First-principles data

- AlCu3In2Y3 [Amm2, #38], Amm2 configuration, 33% heteroatomic pairs: MACE-MPA-0 (machine-learned potential) heat of formation -0.4 eV/atom
- A15 AuZr3, -3% (110) biaxial strain: r2SCAN meta-GGA density of states N(E) averaged over approximately EF ± 0.2 eV 0.936 states/eV per atom, total energy per atom referenced to zero strain 24.93 meV per atom, mean in-plane stress σ∥ (positive = tensile) -6.876 GPa
- Ni3SnZn2 [P-3m1, #164], sheared by +1.2% between the [11-20] and [0001] axes: MACE-MPA-0 (machine-learned potential) total energy per atom referenced to zero strain 0.178 meV per atom, tangential stress 0.357 GPa
- Co2CuFeGe8La4 [Cm, #8]: HSEsol+SOC calculated band gap 0.0 eV
- BiNi3Pd6Sn2 [P3m1, #156]: r2SCAN meta-GGA crystal density 11.31 g/cm3, ⟨dNN⟩ 2.621 angstrom, unit-cell edge length a 4.422 angstrom, c 10.94 angstrom, average distance from the Pd site to its first coordination shell 2.831 angstrom
- calcium acetylide [I4/mmm, #139]: PET-MAD-S 1.6 (machine-learned potential) average volume per atom 16 A^3/atom [expt.: CaC2 (P-1): volume = 16.32 Å³/atom (diffraction)]
- hawleyite (cadmium(II) sulfide): DFT-LDA average volume per atom 24 A^3/atom [expt.: volume = 24.81 Å³/atom (diffraction)]
- Sr2RhCdN [P4/mmm]: r2SCAN meta-GGA average volume per atom 23 A^3/atom
- NbTa5 [P-3m1, #164]: HSE06 hybrid DFT (remark: doubtful) density of states N(E) averaged over approximately EF ± 0.2 eV 1.060 states/eV per atom
- ordered MnSe0.5Te0.5 [Cm, #8]: PBE0 magnetic moment per atom 0.0 μB/atom
- ordered HgS0.25Se0.5Te0.25 [R3m, #160], -0.75% (10-10) biaxial strain: Stillinger-Weber (force field) average volume per atom 28 A^3/atom
- Tm2O2S [P-3m1]: PBEsol+SOC density of states N(E) averaged over approximately EF ± 0.2 eV 2.686 states/eV per atom, highest spin magnetic moment among all atomic sites 1.597 μB, highest atom-resolved orbital moment mL in absolute value 2.616 μB
- C26H16 [P-1]: r2SCAN+D3(BJ) (remark: doubtful: the gap is so narrow that the bands may be crossed or inverted) calculated Eg^dir 0.150 eV [expt.: optical gap = 1.4 eV (lowest singlet exciton)]
- AsCaO6Sb [P312, #149]: SCAN directional harmonic mean hole mass ⟨1/mh*⟩⁻¹ 3.628 m_0
- ordered Al0.625Ga0.375As0.75Sb0.25 [Cm, #8]: r2SCAN meta-GGA unit-cell edge length a 13.47 angstrom, b lattice parameter 8.176 angstrom, c 9.775 angstrom, crystal density 4.412 g/cm3, ⟨dNN⟩ 2.479 angstrom, β (conventional cell) 133.5 degrees
- ordered Sn0.5Ge1.5Pb3 [I-4m2, #119]: BLYP density of states N(E) averaged over approximately EF ± 0.2 eV 0.214 states/eV per atom
- Ti5Mo4 [P-3m1], -2.4% biaxial strain in the (10-10) plane: HSE06 hybrid DFT calculated band gap 0.0 eV
- orthorhombic germanium(II) sulfide, sheared by +3.6% between the [010] and [001] axes: r2SCAN+rVV10 directional harmonic mean hole mass ⟨1/mh*⟩⁻¹ 1.028 m_0, median optical transition energy 4.397 eV, total energy per atom referenced to zero strain 3.631 meV per atom, tangential stress 1.537 GPa [expt.: unstrained GeS (orthorhombic layered, Pnma): hole mass = 1.59 m_e (along b, 77 K, ARPES)]
- CoCuP2Y [I-4m2, #119]: PET-OMat-S (machine-learned potential) (remark: without LO-TO splitting) highest optical phonon frequency at Γ 352 cm-1
- Co6NbTi [Fm-3m, #225]: DFT (PBEsol) density of states N(E) averaged over approximately EF ± 0.2 eV 1.160 states/eV per atom, GH 134.6 GPa, VRH-averaged elastic modulus E 342.7 GPa, elastic constant C11 369.4 GPa, elastic constant C12 192.4 GPa, elastic constant C44 178.4 GPa
- AgGdOTe [P4/nmm, #129]: MACE-MPA-0 (machine-learned potential) GH 28.05 GPa, VRH-averaged elastic modulus E 72.94 GPa, elastic constant C11 107.6 GPa, elastic constant C12 54.63 GPa, elastic constant C13 38.68 GPa, elastic constant C33 79.95 GPa
- AuRhTa [I4mm, #107]: PBEsol+SOC density of states N(E) averaged over approximately EF ± 0.2 eV 0.603 states/eV per atom
- Mn3Cr5 [Im-3m]: PET-OMat-S (machine-learned potential) GH 98.75 GPa, VRH-averaged elastic modulus E 252.7 GPa, elastic constant C11 336.5 GPa, elastic constant C12 117.9 GPa, elastic constant C44 92.29 GPa, Poisson's ratio νH in the Hill approximation 0.279
- AuH2LiS2 [Pm, #6], pressurized to 12 GPa: r2SCAN meta-GGA (remark: doubtful) electron band mass 0.36 m_0
- BeCd5S2Te4 [P3m1, #156]: TASK directional harmonic mean hole mass ⟨1/mh*⟩⁻¹ 0.387 m_0
- Ge4PdV7 [P-3m1, #164]: MACE-MPA-0 (machine-learned potential) (remark: without LO-TO splitting) highest optical phonon frequency at Γ 231 cm-1
- Ag2Rb2Se4Zr [C222, #21]: r2SCAN meta-GGA average volume per atom 30 A^3/atom
- LuOBr [Pmmn], on the lattice of ScOBr: HSE06+D3(BJ) calculated band gap 5.6 eV
- Ag2Te3 [Immm, #71]: rev-vdW-DF2 (remark: doubtful: it includes the strain energy of another functional's geometry) heat of formation 0.1 eV/atom
- C3Nb2 [Cmcm, #63]: DFT (PBEsol) average volume per atom 10 A^3/atom
- CoCu [Amm2, #38]: PET-OMat-S (machine-learned potential) heat of formation 0.1 eV/atom
- C28H24N2O4S4 [P-1, #2], pressurized to 3 GPa: revPBE0 calculated Eg^dir 2.426 eV